Calculated properties

compound & space group & case & method & remark & result & lab value \\
\hline
CoGeO3 & R32 & spins ferromagnetic & BEEF-vdW & - & N(E) within ~0.4 eV of E$_F$ 0.393 states/eV per atom; degree of spin polarisation around E$_F$ -71.76 %; maximum atom-resolved spin moment 2.583 μ_B & CoGeO3 (C2/c): ordered moment 2.86 μB (single crystal, for Co, 3 K, single-crystal neutron diffraction) \\
PuAl3 & Pm-3m & - & r2SCAN & - & cell volume per atom 19.0 Å3/atom & - \\
In$_5$AlP$_4$As$_2$ & P3m1, no. 156 & +1% isotropic strain within the (11$\bar{2}$0) plane & HSEsol & - & calculated band gap E$_g$ 0.80 eV & - \\
WRu$_4$Al$_3$ & Cmmm, no. 65 & - & PET-MAD-S 1.6 (machine-learned potential) & - & cell volume per atom 13.7 Å3/atom & - \\
double perovskite La$_2$ZnPtO$_6$ & - & - & PBEsol & without LO-TO splitting & highest-frequency Γ mode without LO–TO splitting 627 1/cm & - \\
Li$_2$BeSn & F$\bar{4}$3m, no. 216 & - & r2SCAN & - & cell volume per atom 14.9 Å3/atom & - \\
A15 V$_3$Co & - & uniaxial strain ε = +2% along [110] & PBEsol & - & elastic strain energy 4.152 meV per atom; uniaxial stress (tension positive) 5.467 GPa & - \\
HfTiGe & P-62m & +1% uniaxial strain along [11-20] & PBEsol & - & cell volume per atom 17.3 Å3/atom & - \\
ordered La$_2$Ru$_2$Al$_{0.5}$Ga$_{0.5}$ & C2, no. 5 & - & PBEsol & - & N(E) within ~0.2 eV of E$_F$ 0.596 states/eV per atom & - \\
SnMgSeTe & P6$_3$mc, no. 186 & - & LDA & doubtful & electron effective mass 0.30 mₑ & - \\
Nb4Mo3Ni2 & P-3m1 & - & r2SCAN & - & unit cell dimension a 4.433 angstrom; cell parameter along the c axis 8.291 angstrom; ρ 9.144 g/cc; average distance from each atom to its closest neighbor 2.650 angstrom; shortest bond length from Nb to its first coordination sphere 2.655 angstrom; maximum distance from Nb to its first-shell neighbors 3.194 angstrom & - \\
K2ZrF6 & P-62m & - & PBEsol & - & Voigt–Reuss–Hill shear modulus 25.60 GPa; Hill-averaged Young's modulus 66.47 GPa; elastic stiffness constant C$_{11}$ 91.80 GPa; elastic stiffness constant C$_{12}$ 42.78 GPa; elastic stiffness constant C$_{13}$ 23.47 GPa & - \\